Computed values

Tl3AsSe3 [R3m], at 1 GPa; HSE06 hybrid DFT; a: 9.955 Å; c-axis length: 7.129 Å; calculated density: 7.531 g cm⁻³; mean nearest-neighbour (NN) spacing: 2.717 Å; d_min(Tl–first shell): 3.157 Å; longest Tl–neighbour distance in the first coordination sphere: 3.972 Å; vs experiment: Tl3AsSe3 (R3m) at ambient pressure: a = 9.8, c = 7.08 Å, density = 7.83 g/cm³
CdHgZn2Se4 [Cm], +2% uniaxial strain along [100]; HSE06 hybrid DFT; a: 15.79 Å; length of lattice vector b: 4.158 Å; c-axis length: 7.283 Å; calculated density: 6.005 g cm⁻³; mean nearest-neighbour (NN) spacing: 2.526 Å; d_min(Cd–first shell): 2.638 Å
BaBiBS4 [C2/m]; r2SCAN meta-GGA; a: 15.16 Å; length of lattice vector b: 6.269 Å; c-axis length: 7.679 Å; calculated density: 4.503 g cm⁻³; mean nearest-neighbour (NN) spacing: 2.208 Å; conventional unit cell angle β: 101.3 degrees; vs experiment: a = 14.989, b = 6.246, c = 7.559 Å (single crystal, 293 K, single-crystal diffraction, on the paper's own axes)
zirconium molybdenum sulfide (ZrMoS4) [Pmmn], +3.6% uniaxial strain parallel to [100]; r2SCAN+D3(BJ); a: 3.459 Å; length of lattice vector b: 11.98 Å; c-axis length: 5.837 Å; calculated density: 4.330 g cm⁻³; mean nearest-neighbour (NN) spacing: 2.455 Å; d_min(Mo–first shell): 2.433 Å
CaAl2B2O7 [R32], P = 2 GPa; r2SCAN meta-GGA; a: 4.775 Å; c-axis length: 23.43 Å; calculated density: 2.451 g cm⁻³; mean nearest-neighbour (NN) spacing: 1.527 Å
HfO2 [Pca21], -0.5% uniaxial strain along [100]; r2SCAN meta-GGA; a: 5.220 Å; length of lattice vector b: 5.038 Å; c-axis length: 5.064 Å; calculated density: 10.50 g cm⁻³; mean nearest-neighbour (NN) spacing: 2.061 Å; d_min(O–first shell): 2.032 Å; vs experiment: unstrained HfO2 (phase not stated): density = 10.01 g/cm³
In4GeS3 [I4/mmm]; r2SCAN meta-GGA; a: 5.620 Å; c-axis length: 11.21 Å; calculated density: 5.892 g cm⁻³; mean nearest-neighbour (NN) spacing: 2.792 Å; d_min(Ge–first shell): 2.774 Å; longest Ge–neighbour distance in the first coordination sphere: 2.810 Å
B4PAsSb2 [Amm2], -0.75% biaxial strain in the (010) plane; r2SCAN meta-GGA; a: 3.472 Å; length of lattice vector b: 7.012 Å; c-axis length: 9.905 Å; calculated density: 5.407 g cm⁻³; mean nearest-neighbour (NN) spacing: 2.080 Å; d_min(Sb–first shell): 2.202 Å
NiCu2Al [I4/mmm]; r2SCAN meta-GGA; a: 3.519 Å; c-axis length: 7.526 Å; calculated density: 7.583 g cm⁻³; mean nearest-neighbour (NN) spacing: 2.488 Å
magnesium zinc platinum oxide (MgZnPtO4) [Imma]; r2SCAN meta-GGA; a: 5.913 Å; length of lattice vector b: 6.126 Å; c-axis length: 8.487 Å; calculated density: 7.536 g cm⁻³; mean nearest-neighbour (NN) spacing: 1.986 Å; Zn–neighbour distance averaged over the 4 closest atoms: 1.992 Å
ordered Ga0.75Al0.25P0.5As0.5 [R3m], biaxial ε_∥ = +3%, (11-20) plane; r2SCAN meta-GGA; a: 4.010 Å; c-axis length: 39.70 Å; calculated density: 4.127 g cm⁻³; mean nearest-neighbour (NN) spacing: 2.426 Å; d_min(Al–first shell): 2.423 Å; longest Al–neighbour distance in the first coordination sphere: 2.476 Å
Al6As5Sb [P3m1], biaxial ε_∥ = -3%, (0001) plane; r2SCAN meta-GGA; a: 3.950 Å; c-axis length: 20.29 Å; calculated density: 3.988 g cm⁻³; mean nearest-neighbour (NN) spacing: 2.444 Å; d_min(Al–first shell): 2.432 Å; longest Al–neighbour distance in the first coordination sphere: 2.647 Å
silver zinc chloride (Ag2ZnCl4) [I-42m]; DFT (PBEsol); a: 5.964 Å; c-axis length: 10.44 Å; calculated density: 3.782 g cm⁻³; mean nearest-neighbour (NN) spacing: 2.345 Å; Ag–neighbour distance averaged over the 4 closest atoms: 2.545 Å
PdGeSe4 [P2/m]; r2SCAN+rVV10; a: 6.262 Å; length of lattice vector b: 3.628 Å; c-axis length: 6.297 Å; calculated density: 6.069 g cm⁻³; mean nearest-neighbour (NN) spacing: 2.508 Å; conventional unit cell angle β: 108.8 degrees
Au-Ag compound Au3Ag4 [Immm], +1.2% uniaxial strain parallel to [010]; r2SCAN meta-GGA; a: 2.866 Å; length of lattice vector b: 4.202 Å; c-axis length: 20.23 Å; calculated density: 13.94 g cm⁻³; mean nearest-neighbour (NN) spacing: 2.866 Å; d_min(Ag–first shell): 2.866 Å
barium strontium tantalum oxide (Ba3SrTa2O9) [P-3m1], biaxial ε_∥ = -1%, (0001) plane; r2SCAN meta-GGA; a: 5.902 Å; c-axis length: 7.669 Å; calculated density: 7.217 g cm⁻³; mean nearest-neighbour (NN) spacing: 2.175 Å; d_min(Ba–first shell): 2.896 Å; longest Ba–neighbour distance in the first coordination sphere: 2.953 Å; vs experiment: unstrained Ba3SrTa2O9 (P-3m1): a = 5.95, c = 7.47 Å (powder)
monoclinic GaTe; r2SCAN+D3(BJ); a: 17.60 Å; length of lattice vector b: 4.088 Å; c-axis length: 10.55 Å; calculated density: 5.374 g cm⁻³; mean nearest-neighbour (NN) spacing: 2.539 Å; conventional unit cell angle β: 105.4 degrees; vs experiment: a = 17.404, b = 4.077, c = 10.456 Å (on the paper's own axes), density = 5.44 g/cm³ (monoclinic)
CuPt-ordered Ga0.5Al0.5As [R3m]; r2SCAN meta-GGA; a: 4.012 Å; c-axis length: 19.65 Å; calculated density: 4.485 g cm⁻³; mean nearest-neighbour (NN) spacing: 2.455 Å
MgZnSn2Sb4 [I-4], at 4.5 GPa; r2SCAN meta-GGA; a: 6.239 Å; c-axis length: 12.52 Å; calculated density: 5.550 g cm⁻³; mean nearest-neighbour (NN) spacing: 2.642 Å; ⟨d_NN⟩ (Mg site, 4-fold coordination): 2.712 Å
AlB2P3 [P3m1], +1.5% uniaxial strain parallel to [0001]; HSE06 hybrid DFT; a: 3.385 Å; c-axis length: 8.722 Å; calculated density: 2.715 g cm⁻³; mean nearest-neighbour (NN) spacing: 2.037 Å; d_min(Al–first shell): 2.234 Å; longest Al–neighbour distance in the first coordination sphere: 2.408 Å
yttrium lutetium scandium oxide (Y6LuScO2) [Fm-3m]; r2SCAN meta-GGA; a: 9.797 Å; calculated density: 5.548 g cm⁻³; mean nearest-neighbour (NN) spacing: 2.652 Å
Ba-Sr-Mg-Ca compound Ba6Sr2MgCa3 [Imm2]; r2SCAN meta-GGA; a: 6.640 Å; length of lattice vector b: 20.05 Å; c-axis length: 9.492 Å; calculated density: 3.005 g cm⁻³; mean nearest-neighbour (NN) spacing: 3.955 Å; d_min(Mg–first shell): 3.824 Å
zirconium tin sulfide (ZrSn2S6) [C2/m]; rVV10; a: 13.28 Å; length of lattice vector b: 3.719 Å; c-axis length: 8.859 Å; calculated density: 4.066 g cm⁻³; mean nearest-neighbour (NN) spacing: 2.601 Å; conventional unit cell angle β: 103.5 degrees
Sr-Au-Zn-Ga compound SrAu2ZnGa [I-4m2]; r2SCAN meta-GGA; a: 4.369 Å; c-axis length: 11.29 Å; calculated density: 9.508 g cm⁻³; mean nearest-neighbour (NN) spacing: 2.763 Å
barium gold germanide (BaAuGe) [P-6m2]; r2SCAN meta-GGA; a: 4.467 Å; c-axis length: 4.897 Å; calculated density: 7.984 g cm⁻³; mean nearest-neighbour (NN) spacing: 2.905 Å
pyrite PdSe2; DFT (PBEsol); a: 6.152 Å; calculated density: 7.542 g cm⁻³; mean nearest-neighbour (NN) spacing: 2.489 Å; longest Se–neighbour distance in the first coordination sphere: 2.572 Å; vs experiment: PdSe2 (distorted pyrite-type orthorhombic, Pbca): density = 6.77 g/cm³
Pd-Al compound PdAl2 [Fm-3m]; r2SCAN meta-GGA; a: 5.902 Å; calculated density: 5.181 g cm⁻³; mean nearest-neighbour (NN) spacing: 2.556 Å; d_min(Pd–first shell): 2.556 Å; longest Pd–neighbour distance in the first coordination sphere: 2.556 Å
rhodium zinc antimonide (Rh3Zn2Sb) [P-3m1]; r2SCAN meta-GGA; a: 4.343 Å; c-axis length: 5.328 Å; calculated density: 10.71 g cm⁻³; mean nearest-neighbour (NN) spacing: 2.590 Å; d_min(Sb–first shell): 2.647 Å; longest Sb–neighbour distance in the first coordination sphere: 2.664 Å
cesium iridium sulfide (CsIrS2) [R-3m]; r2SCAN meta-GGA; a: 3.769 Å; c-axis length: 21.96 Å; calculated density: 7.178 g cm⁻³; mean nearest-neighbour (NN) spacing: 2.666 Å
Gd2Si2O7 [C2/m], biaxial ε_∥ = +1.5%, (100) plane; DFT (PBEsol); a: 6.875 Å; length of lattice vector b: 9.221 Å; c-axis length: 4.821 Å; calculated density: 5.369 g cm⁻³; mean nearest-neighbour (NN) spacing: 1.759 Å; d_min(O–first shell): 1.637 Å; vs experiment: unstrained Gd2Si2O7 (phase not stated): density = 5.34 g/cm³
BeCdSeTe [Pmm2]; r2SCAN meta-GGA; a: 4.054 Å; length of lattice vector b: 4.142 Å; c-axis length: 6.065 Å; calculated density: 5.348 g cm⁻³; mean nearest-neighbour (NN) spacing: 2.447 Å; d_min(Te–first shell): 2.467 Å
SiC [P-6m2]; r2SCAN+rVV10; a: 3.079 Å; c-axis length: 6.827 Å; calculated density: 2.376 g cm⁻³; mean nearest-neighbour (NN) spacing: 1.778 Å; d_min(Si–first shell): 1.778 Å; longest Si–neighbour distance in the first coordination sphere: 1.778 Å; vs experiment: SiC (phase not stated): density = 3.21 g/cm³ (platelets)